Crystal; Symmetry; experimental value; Functional; Cell volume per atom [A^3/atom]
Tl₂Ca₃Br₈; No. 12; -; r²SCAN+rVV10; 36.1
Ti₃Re₂Al; No. 123; -; r²SCAN; 15.4
Ti₈BN₇; No. 225; -; r²SCAN; 9.7
Ba(BrO₃)₂·H₂O; No. 15; -; r²SCAN+rVV10; 14.0
As2Te2S; R-3m; -; r²SCAN+rVV10; 25.6
Ba₂SrWO₆; No. 12; -; r²SCAN; 15.8
Ba₃Ga₂N₄; No. 52; volume = 18.23 Å³/atom (diffraction); r²SCAN+rVV10; 17.9
Zr₃Al₄C₆; No. 166; Zr3Al4C6 (R3m): volume = 11.97 Å³/atom (diffraction); r²SCAN; 12.2